DFT results

- tetragonal Nb2SrLi2O7 in I4/mmm: SCAN volume 12 Å³/atom [measured: volume 11.76 Å³/atom (diffraction)]
- rhombohedral Ni3PtBa2 in R-3m, -1% [0001] uniaxial strain: DFT-HSE06 volume 19 Å³/atom
- Mg3IrAu2 in P4/mmm: PET-OMat-S (machine-learned potential) volume 17 Å³/atom
- C12H12N2Te2 in P-1, at 4 GPa: HSE06+D3(BJ) (remark: doubtful: the cell isn't fully relaxed) volume 9 Å³/atom [measured: C12H12N2Te2 (P-1) at ambient pressure: volume 11.63 Å³/atom (93 K, diffraction)]